Q: What does HSE06 give for BeGeN2 (space group I-42d)?
A: The calculated lowest direct bandgap is 4.530 eV and the hole eff. mass (directional harmonic avg.) is 0.538 m_0.
As measured, BeGeN2 (Pmc21) has a band gap of 4.9 eV (powder, diffuse reflectance).